With r2SCAN, we obtain for Sc5CuZn4 (110) (P4/mmm, tetragonal) (9.3 Å thick film) a work function φ of 3.80 eV.

With r²SCAN+D3(BJ), we obtain for a sheet of ScBiSb2Se6 (Cm, monoclinic) (number of layers: 1) (remark: doubtful) a VBM depth below vacuum of 5.47 eV.

Calculations on the (100) surface of Hf2Ti4In3 (C2/m) (20.7 Å film) with r²SCAN+D3(BJ) yield a work function φ of 3.86 eV.

With r2SCAN, we obtain for the P_N defect in ZrTiN (Pmmn, orthorhombic) (1 in every 8 substituted) a lattice constant a of 3.245 angstrom, a lattice constant b of 4.199 angstrom, a cell parameter along the c axis of 6.626 angstrom, an average bond length at the dopant site (6 nearest neighbors) of 2.359 angstrom and a lattice volume change on a per-atom basis of 4.061 %.

With r2SCAN, we obtain for the N_i^× defect in Hf3Zr4TiN8 (Cm, monoclinic) (48-atom host supercell) a maximum host-atom displacement of 0.769 angstrom.

Calculations on SrCa2Ir (001) (Cmcm, orthorhombic) (13.8 Å thick film) with LDA yield a density of states N(E) averaged over approximately E_F ± 0.2 eV of 0.432 states/eV per atom.

With LDA, we obtain for Nb3Ag2 (Fmmm) a density of states N(E) averaged over approximately E_F ± 0.4 eV of 0.668 states/eV per atom.

With SCAN+rVV10, we obtain for a (001) film of Fe4Zn3 (about 10 Å thick ({100} on the underlying cubic axes)) a density of states N(E) averaged over approximately E_F ± 0.2 eV of 0.619 states/eV per atom, a spin polarisation of the electronic states near the Fermi level of -35.87 % and a highest spin moment of any atom of 2.541 μ_B.

Calculations on the V_Al^× defect (12-fold site) in G-phase Ti6Ni7Al16 (supercell size: 29 atoms, reference: pure elements) with HSE06 (remark: doubtful: it includes the strain energy of another functional's geometry) yield a formation energy of 2.42 eV.

With HSE06, we obtain for RuAl2 (I4/mmm, tetragonal) a calculated largest energy gap near the Fermi level of 0.479 eV and a calculated energy gap between occupied and unoccupied states of 0.479 eV. Experiment gives RuAl2 (Fddd) a band gap of 0.3 eV (polycrystal, 95% dense, Arrhenius fit of resistivity above 500 K).

Calculations on Sr2HgGe (Fm-3m) with r²SCAN+SOC yield an average volume per atom of 29.5 Å^3/atom.

Calculations on ZrCu2Sn (P63/mmc, hexagonal) with MACE-MPA-0 (machine-learned potential) yield an average volume per atom of 17.0 Å^3/atom.